Computed values

HISS run on La2CuAuZn4Ge2 in Amm2 finished: mean density of states in a window of roughly ±0.4 eV centred on EF = 0.315 states/eV per atom
r2SCAN+SOC run on iron aluminum gallium boride (Fe4AlGaB4) in C2/m finished: mean density of states in a window of roughly ±0.4 eV centred on EF = 0.228 states/eV per atom, highest spin magnetic moment among all atomic sites = 1.598 Bohr magnetons, maximum absolute local orbital moment = 0.012 Bohr magnetons
DFT (LDA) run on WTi5C3N3 in P4mm finished: mean density of states in a window of roughly ±0.4 eV centred on EF = 0.310 states/eV per atom
DFT-r2SCAN run on W3Zn2CdGa6 in Fmmm finished: mean density of states in a window of roughly ±0.4 eV centred on EF = 0.126 states/eV per atom
BEEF-vdW run on paramontroseite VO2 in Pnma, +3.6% shear strain between [001] and [100] finished: mean density of states in a window of roughly ±0.4 eV centred on EF = 0.534 states/eV per atom, spin polarisation near the Fermi level = 96.90 %, highest spin magnetic moment among all atomic sites = 1.073 Bohr magnetons, energy relative to the unstrained structure = 2.027 meV/atom, τ_shear = 1.623 GPa
r2SCAN+SOC run on barium magnesium germanide (BaMgGe) in P4/nmm finished: mean density of states in a window of roughly ±0.4 eV centred on EF = 0.115 states/eV per atom
optPBE-vdW run on Hf2Zr2S5Te3 in Pm finished: mean density of states in a window of roughly ±0.4 eV centred on EF = 0.180 states/eV per atom
MS-PBEl run on intermetallic TaWNi in Ima2 finished: mean density of states in a window of roughly ±0.4 eV centred on EF = 0.797 states/eV per atom, ΔE_mix vs. I4/mcm W2Ni and I4/mcm Ta2Ni = -19.66 meV/atom
BLYP run on cadmium aluminum selenide (CdAl2Se4) in Cccm finished: mean density of states in a window of roughly ±0.4 eV centred on EF = 0.220 states/eV per atom
DFT (LDA) run on zirconium ruthenium tin germanide (Zr3Ru6Sn2Ge) in Immm finished: mean density of states in a window of roughly ±0.4 eV centred on EF = 0.215 states/eV per atom, ΔE_mix vs. Fm-3m ZrRu2Sn and Fm-3m ZrRu2Ge = 9.709 meV/atom
r2SCAN+D3(BJ) run on lutetium boride (LuB) in P21/m finished: mean density of states in a window of roughly ±0.4 eV centred on EF = 0.533 states/eV per atom
DFT-r2SCAN run on Mg5TiAl2 in C222 finished: mean density of states in a window of roughly ±0.4 eV centred on EF = 0.496 states/eV per atom, spin polarisation near the Fermi level = -2.42 %, maximum zone-centre vibrational frequency of the computational cell = 300.4 1/cm, highest spin magnetic moment among all atomic sites = 1.518 Bohr magnetons, ΔE_mix vs. I4/mmm Ti3Al and I4/mmm Mg3Al = 47.16 meV/atom
DFT-PBEsol run on intermetallic Rh6CuNiAl4 in I4/mmm finished: mean density of states in a window of roughly ±0.4 eV centred on EF = 0.710 states/eV per atom, spin polarisation near the Fermi level = -26.26 %, highest spin magnetic moment among all atomic sites = 0.909 Bohr magnetons
DFT-r2SCAN run on strontium titanium aluminum oxide (Sr3TiAl2O9) in P-3m1 finished: mean density of states in a window of roughly ±0.4 eV centred on EF = 0.545 states/eV per atom
DFT-PBEsol run on tantalum aluminum gallium germanide (Ta8AlGaGe2) in P422, +2.4% biaxial strain parallel to (001) finished: mean density of states in a window of roughly ±0.4 eV centred on EF = 0.624 states/eV per atom, energy relative to the unstrained structure = 22.17 meV/atom, avg. in-plane stress (+ = tension) = 8.781 GPa
DFT-HSE06 run on intermetallic HfZr2Pt3Zn3 in Amm2 finished: mean density of states in a window of roughly ±0.4 eV centred on EF = 0.503 states/eV per atom, maximum zone-centre vibrational frequency of the computational cell = 212.9 1/cm, ΔE_mix vs. P-62m ZrPtZn and P-62m HfPtZn = -0.210 meV/atom
rev-vdW-DF2 run on YRuGeSi2 in Fmm2 finished: mean density of states in a window of roughly ±0.4 eV centred on EF = 0.359 states/eV per atom
BLYP run on intermetallic Hf3Pd2 in I4/mmm finished: mean density of states in a window of roughly ±0.4 eV centred on EF = 0.859 states/eV per atom
rev-vdW-DF2 run on barium chromium niobium sulfide (Ba2CrNbS6) in Fm-3m (remark: not the ground state) finished: mean density of states in a window of roughly ±0.4 eV centred on EF = 0.389 states/eV per atom, spin polarisation near the Fermi level = 30.85 %, highest spin magnetic moment among all atomic sites = 2.613 Bohr magnetons
DFT-HSE06 run on silver scandium gold silicide (AgScAu2Si2) in Amm2 finished: mean density of states in a window of roughly ±0.4 eV centred on EF = 0.201 states/eV per atom
DFT-r2SCAN run on InGaAl2N3As in Pm finished: mean density of states in a window of roughly ±0.4 eV centred on EF = 0.083 states/eV per atom, maximum zone-centre vibrational frequency of the computational cell = 603.2 1/cm, ΔE_mix vs. Pm Ga2Al2N3As and Pm In2Al2N3As = 57.57 meV/atom
DFT-PBEsol run on lead silicide (PbSi3) in C2/m finished: mean density of states in a window of roughly ±0.4 eV centred on EF = 0.164 states/eV per atom
rMS-RPBEl run on yttrium aluminum gallium selenide (Y6AlGaSe4) in C2/m finished: mean density of states in a window of roughly ±0.4 eV centred on EF = 0.254 states/eV per atom
r2SCAN+rVV10 run on spinel MgV2O4, -0.8% strain applied along the [001] axis (remark: not the ground state) finished: mean density of states in a window of roughly ±0.4 eV centred on EF = 0.505 states/eV per atom, spin polarisation near the Fermi level = 99.43 %, highest spin magnetic moment among all atomic sites = 1.640 Bohr magnetons, energy relative to the unstrained structure = 0.065 meV/atom, uniaxial stress (+ tensile, − compressive) = -0.030 GPa; vs experiment: MgV2O4 (Fd-3m): ordered moment = 0.47 μB (for V, the component along c, at a low temperature, by neutron diffraction, on a single crystal)
AM05 run on Y10PN in P2/m finished: mean density of states in a window of roughly ±0.4 eV centred on EF = 1.179 states/eV per atom
rev-vdW-DF2 run on In3Ga3N5As in P3m1 finished: mean density of states in a window of roughly ±0.4 eV centred on EF = 0.169 states/eV per atom
DFT-HSE06 run on ZrAl2B6 in R-3m finished: mean density of states in a window of roughly ±0.4 eV centred on EF = 0.169 states/eV per atom
DFT-HSE06 run on Sr3ZnCuO5 in Imm2 finished: mean density of states in a window of roughly ±0.4 eV centred on EF = 0.053 states/eV per atom
OFR2 run on yttrium molybdenum tungsten oxide (Y2MoWO8) in C2 finished: mean density of states in a window of roughly ±0.4 eV centred on EF = 0.276 states/eV per atom, spin polarisation near the Fermi level = 40.23 %, highest spin magnetic moment among all atomic sites = 1.391 Bohr magnetons
TM run on intermetallic MoRh in Cmmm finished: mean density of states in a window of roughly ±0.4 eV centred on EF = 0.631 states/eV per atom
optB88-vdW run on 1T-PtSe2 finished: mean density of states in a window of roughly ±0.4 eV centred on EF = 0.262 states/eV per atom
DFT-HSE06 run on intermetallic Lu3RhNi2 in P4/mmm (remark: doubtful: a missing or small moment may come from starting with too little spin, or none) finished: mean density of states in a window of roughly ±0.4 eV centred on EF = 0.460 states/eV per atom